Computed values

At the HSE06@PBE level, hexagonal AlB5N6 [P-62m, No. 189] (external pressure of 1.5 GPa) shows a computed E_gap of 5.24 eV.

At the hybrid DFT (HSE06) level, AlFe3O6 [R3] shows a largest local spin magnetic moment μ_spin of 4.162 μ_B.

As measured, HfO2 (P21/c) has a volume of 11.53 Å³/atom (diffraction). At the DFT-PBEsol level, anatase hafnium oxide shows a cell volume per atom of 13.9 Å³ per atom.

According to DFT-PBEsol, orthorhombic SrHf7 intermetallic [Pmm2, No. 25] (+2.25% equibiaxial strain in (001), other strain components zero) has an average nearest-neighbor distance of 3.130 Å, a smallest first-neighbour distance of hafnium of 3.054 Å and a maximum first-shell bond length around hafnium of 3.412 Å.

Measurements on WSe2 (P63/mmc) find a volume of 20.15 Å³/atom (diffraction). At the GFN1-xTB (tight binding) level, 2H-tungsten diselenide shows a cell volume per atom of 18.9 Å³ per atom.

At the revTPSS level, Bi4GaAlSb6 [Pm] shows a computed E_gap of 0.00 eV.

According to GFN1-xTB (tight binding), orthorhombic In3Al3P5As [Pmm2, No. 25] has a Voigt–Reuss–Hill shear modulus of 26.64 GPa, an isotropic Young's modulus in the Voigt–Reuss–Hill (VRH) scheme of 70.69 GPa, a ν (Hill average) of 0.327, an empirical Vickers hardness estimate of 4.022 GPa, a longitudinal wave velocity of the polycrystalline aggregate of 5.205 km/s and an aggregate shear-wave velocity VS of 2.640 km/s.

At the PET-OMAD-S (machine-learned potential) level, rhombohedral zirconium hafnium niobium nitride (Zr2HfNb2N5) [R3m, No. 160] shows a cell volume per atom of 11.2 Å³ per atom.